DFT results

zircon-type dysprosium orthoarsenate by r²SCAN => V/N 13.1 A^3/atom [lab value: volume 13.10 Å³/atom (diffraction)]